When B6P [R-3m] is calculated with HSEsol, the calculated lowest direct band-gap energy E_dir is 3.421 eV.

When ZrGeO4 [Cmmm] is calculated with GGA-PBEsol, the electron effective mass is 0.37 mₑ.

We ran MS2 on wurtzite ZnS and found that its calculated lowest direct band-gap energy E_dir is 2.492 eV. As measured, it has a band gap of 3.91 eV (2H, 2 K, gap at Gamma).

We ran r²SCAN on Co3Si2 [R-3m] (remark: without LO-TO splitting) and found that its top zone-centre optical mode is 486 cm^-1.

When SrCuYSe3 [P21/m] is calculated with r²SCAN, the calculated lowest direct band-gap energy E_dir is 0.885 eV.

We ran HSE on Na3In2GaO6 [C2/m] (at the lattice parameters of Ag3In2GaO6) and found that its calculated band gap E_g is 2.29 eV.

When Cd3ZnO4 [Pm] is calculated with GGA-PBEsol, the average volume per atom is 14.9 Å³/atom.

When orthorhombic CsPbBr3 [Pnma] (ε_[001] = -0.8%, uniaxial) is calculated with r²SCAN, the average volume per atom is 38.4 Å³/atom. Measurements on unstrained CsPbBr3 (Pnma) find a volume of 39.66 Å³/atom (293 K, diffraction).